DFT results

AlGa2P2As (Imm2) | GFN1-xTB (tight binding) (remark: without LO-TO splitting) | highest zone-center phonon: 393 cm-1
Al3InN4 (Pm-3m), -3% uniaxial deformation along [110], cell otherwise fixed | DFT-LDA (remark: doubtful) | hole mass (harmonic mean over directions): 0.405 m_e
InVC2 (P3m1), -1% [0001] uniaxial strain | GGA-PBEsol (remark: doubtful) | density of states within about 0.2 eV of the Fermi level: 0.312 states/eV per atom
Li2BiAsF12 (P-1), +1% [001] uniaxial strain | GGA-PBE | energy relative to the unstrained cell: -0.180 meV/atom | uniaxial stress, positive in tension: 0.227 GPa
chalcopyrite-type LiPN2 | GGA-PBE | lowest optical phonon at the zone centre (negative if imaginary): 308.6 cm⁻¹
GaAl3N4 (P-43m), biaxial ε_∥ = -1%, (001) plane | GGA-PBEsol | density: 4.049 g/cm³ | mean distance to the nearest neighbour: 1.896 Å | shortest distance from Al to its first shell of neighbours: 1.889 Å | longest distance from Al to its first shell of neighbours: 1.889 Å | strain normal to the (001) plane: 1.073 %
Mn3Fe3Sn2N2 (P-4m2) | r²SCAN | density of states within about 0.2 eV of the Fermi level: 0.799 states/eV per atom | spin polarisation near the Fermi level: -32.30 % | largest spin moment on one atom: 3.110 μB
MoNb2CN2 (P3m1) | PET-OMAD-S (machine-learned potential) | volume: 10.5 Å³/atom
Ga3PBi2 (Imm2) | GGA-PBE (remark: without LO-TO splitting) | highest zone-center phonon: 315 cm-1
WNb4C5 (R-3m) | MACE-MPA-0 (machine-learned potential) | formation energy: -0.40 eV/atom
BaMg2Bi2 (P-3m1) | GW (G₀W₀@PBE) | theoretical smallest direct gap: 1.193 eV
HgMgSe2 (P3m1) | PBE+D3(BJ) (remark: doubtful: it includes the strain energy of another functional's geometry) | formation energy: -0.70 eV/atom
NbSnS4 (P-6m2) | rev-vdW-DF2 | density of states within about 0.2 eV of the Fermi level: 0.573 states/eV per atom
AgTaO3 (R-3c) | r²SCAN | volume: 12.2 Å³/atom [experiment: AgTaO3 (R3c): volume = 12.10 Å³/atom (diffraction)]
WMo3S8 (Imm2), biaxial ε_∥ = +2.4%, (010) plane | r²SCAN | theoretical smallest direct gap: 1.289 eV
ferroelectric sodium nitrite | GGA-PBEsol | volume: 13.3 Å³/atom [experiment: volume = 13.83 Å³/atom (diffraction)]